Calculated properties

Formula & Space group & Case & Method & Remark & Result & measured \\
\hline
Al₃As₂Sb & No. 119 & +1.5% uniaxial strain along [001] & AM05 & doubtful & CBM effective mass 0.12 m_e & - \\
copper zinc oxide (CuZnO₂) & No. 156 & on the lattice of CdZnO2 & DFT-PBE & doubtful: a control may not isolate what it is meant to, or may not be quite as described & density of states within about 0.4 eV of the Fermi energy 0.411 states/eV per atom; spin polarisation in the vicinity of the Fermi level -18.77 %; maximum atom-resolved spin moment 0.674 Bohr magnetons & - \\
ordered W₀.₅Mo₀.₅O₃ & No. 6 & - & rVV10 & - & lattice parameter along the a axis 3.876 angstrom; b 3.763 angstrom; unit cell dimension c 7.250 angstrom; mass density 6.072 g/cm3; mean nearest-neighbour (NN) spacing 1.799 angstrom; ∠(a, c) of the conventional cell 103.6 degrees & - \\
CSi5 & I-4m2 & +0.75% shear strain between [100] and [001] & PBEsol+D3 & - & density of states within about 0.2 eV of the Fermi energy 0.058 states/eV per atom & - \\
NbO2 & - & sheet, -0.5% biaxial strain in its plane & DFT-PBE & - & work function 7.05 eV & - \\
titanium carbide (Ti₂C) & No. 227 & +3% biaxial strain in the (001) plane & DFT (LDA) & - & density of states within about 0.4 eV of the Fermi energy 0.597 states/eV per atom & - \\
Al₃PAsSb & No. 44 & - & PET-OMat-S (machine-learned potential) & - & enthalpy of formation -0.37 eV/atom & - \\
ordered HgSe₀.₅Te₀.₅ & No. 115 & - & DFT-PBE & without LO-TO splitting & highest optical phonon frequency at Γ 137 cm⁻¹ & - \\
Mo₃NbC₂N₂ & No. 156 & +0.8% uniaxial strain along [11-20] & DFT-PBEsol & - & density of states within about 0.2 eV of the Fermi energy 0.339 states/eV per atom; total energy per atom referenced to zero strain 1.061 meV per atom; σ_uniaxial (tensile > 0) 4.243 GPa & - \\
InB5N5P & Cm & - & PET-MAD-S 1.6+D3(BJ) (machine-learned potential) & - & bulk modulus B0 75 GPa & - \\
Zn4InGaO7 & P63/mmc & - & HSE03 & - & theoretical minimum direct energy gap 2.398 eV & - \\
rubidium gold antimonide (Rb₃Au₃Sb₂) & No. 166 & -1.5% uniaxial strain along [0001] & DFT-PBE & - & lattice parameter along the a axis 6.704 angstrom; unit cell dimension c 21.65 angstrom; mass density 6.448 g/cm3; mean nearest-neighbour (NN) spacing 3.070 angstrom; shortest Sb–neighbor distance in the first coordination shell 2.679 angstrom; longest center-to-vertex distance in the Sb coordination polyhedron 2.679 angstrom & unstrained Rb3Au3Sb2 (R-3m): a = 6.443, c = 21.69 Å (diffraction) \\
lead sulfide (PbS₂) & No. 140 & -0.5% biaxial strain in the (100) plane & DFT-PBE & - & volume 24.5 Å^3/atom & - \\
Pb₃Ge₂Te₅ & No. 166 & -1% biaxial strain in the (10-10) plane & DFT-PBEsol & - & strain component in the direction normal to (101̄0) 0.831 % & - \\
Re3Mn3In2C2 & P4mm & - & DFT-r2SCAN & not the ground state; doubtful & volume 13.9 Å^3/atom & - \\
Zr₃Hf₃SiC₂N₃ & No. 8 & -0.8% biaxial strain in the (001) plane & DFT-PBEsol & - & longest center-to-vertex distance in the C coordination polyhedron 2.370 angstrom; strain component in the direction normal to (001) 0.599 % & - \\
51R-SiC & No. 160 & -1% biaxial strain in the (0001) plane & DFT-PBEsol & - & lattice parameter along the a axis 3.048 angstrom; unit cell dimension c 128.7 angstrom; mass density 3.281 g/cm3; mean nearest-neighbour (NN) spacing 1.871 angstrom; shortest Si–neighbor distance in the first coordination shell 1.870 angstrom; longest center-to-vertex distance in the Si coordination polyhedron 1.891 angstrom & unstrained SiC (51R, R3m): a = 3.073, c = 128.18 Å, density 3.218 g/cm³ (300 K) \\
Ni₃PdSiGe₃ & No. 6 & - & DFT-PBEsol & - & lattice parameter along the a axis 5.438 angstrom; b 3.407 angstrom; unit cell dimension c 5.831 angstrom; mass density 8.122 g/cm3; mean nearest-neighbour (NN) spacing 2.344 angstrom; ∠(a, c) of the conventional cell 90.26 degrees & - \\
Al2PAs & R3m & +4.5% biaxial strain in the (0001) plane, other dimensions held & DFT-PBEsol & - & static dielectric constant ε0 12.0 & - \\
GaAlNAs & P3m1 & on the lattice of GaAlNP & DFT-PBE & doubtful: differences from other cells or methods may come from unequal k-meshes, smearings or other settings & lowest Γ-point phonon frequency excluding acoustic modes (imaginary reported as negative) 78.36 cm⁻¹ & - \\
Bi₆Te₅Se & No. 156 & +2% uniaxial strain along [1-100], other dimensions held & HSE06@PBE & doubtful: the gap is so narrow that the bands may be crossed or inverted & theoretical energy gap 0.09 eV & - \\
TaMo intermetallic & No. 65 & +1.6% biaxial strain in the (001) plane, other dimensions held & DFT-PBE & - & density of states within about 0.2 eV of the Fermi energy 0.759 states/eV per atom; mean Fermi speed 6.288 10⁵ m/s; total energy per atom referenced to zero strain 12.60 meV per atom; average in-plane stress (tensile positive) 7.132 GPa & - \\
TaSiC₂ & No. 160 & - & PET-MAD-S 1.6 (machine-learned potential) & - & lowest Γ-point phonon frequency excluding acoustic modes (imaginary reported as negative) 179.7 cm⁻¹ & - \\
MnPtGa intermetallic & No. 194 & +0.5% uniaxial strain along [1-100] & PET-OMat-S (machine-learned potential) & - & volume 15.1 Å^3/atom & unstrained MnPtGa (P63/mmc): volume 15.08 Å³/atom (diffraction) \\